At the r²SCAN level, rhombohedral Rb₂Ca(SeO₃)₂ (R3̄m) shows an average Bader charge of Rb of 0.88 e, an average Bader charge of Ca of 1.63 e, an average Bader charge of Se of 1.96 e and an average Bader charge of O of -1.22 e.

At the r²SCAN level, orthorhombic Sr₂AgAu (Pmc2₁) shows a single-crystal elastic constant C44 of 16.6 GPa, a single-crystal elastic constant C55 of 21.9 GPa and a single-crystal elastic constant C66 of 22.7 GPa.

According to r2SCAN+rVV10, C7H4N2O2Se (P21) has an average Bader charge of C of 0.12 e, an average Bader charge of H of 0.11 e, an average Bader charge of O of -0.50 e, an average Bader charge of N of -0.48 e and an average Bader charge of Se of 0.68 e.

At the r2SCAN+rVV10 level, trigonal CsLiNbCl₆ (P3̄1c) shows a saturation magnetization of 0.042 T.

According to r2SCAN+rVV10, tetragonal LaSnTe (P4/nmm) has a formation energy per atom of -1.27 eV per atom.

At the r2SCAN+rVV10 level, triclinic C₂₄H₂₆Br₂Si₂ (P1̄) shows a formation energy per atom of 0.00 eV per atom.

At the r2SCAN+U level, monoclinic RbMn₃O₆ (C2/m) shows an energy above the convex hull of 0.0 meV per atom and a ρ_calc of 3.86 g/cm³.

At the r2SCAN+rVV10 level, SnTe5 (C2/m) shows a ratio of absorption cross-section to particle volume for a small sphere suspended in water at wavelengths of 400 to 700 nm of 8.3 μm²/μm³ and a ratio of absorption cross-section to particle volume for a small sphere suspended in water at wavelengths of 700 to 1350 nm of 3.2 μm²/μm³.

At the r2SCAN+rVV10 level, monoclinic In₂TiTa₂Se₆ (C2/m) shows a ratio of absorption cross-section to particle volume for a small sphere suspended in water at wavelengths of 400 to 700 nm of 16 μm²/μm³ and a ratio of absorption cross-section to particle volume for a small sphere suspended in water at wavelengths of 700 to 1350 nm of 5.9 μm²/μm³.

At the r2SCAN+rVV10 level, C8H9I3O2Te (P-1) shows a cell volume per atom of 15.1 Å³/atom. In the lab, C8H9I3O2Te (P-1) shows a volume of 15.50 Å³/atom (293 K, diffraction).

According to r2SCAN+rVV10, monoclinic Tl₂PaI₂Br₄ (C2/m) has a formation energy per atom of -1.25 eV per atom.

According to r2SCAN+rVV10, monoclinic Ba₃Au₄P₂ (C2/m) has a Vzz(P) of -6.63 ×10²¹ V/m² and a P-site field-gradient asymmetry parameter of 0.20.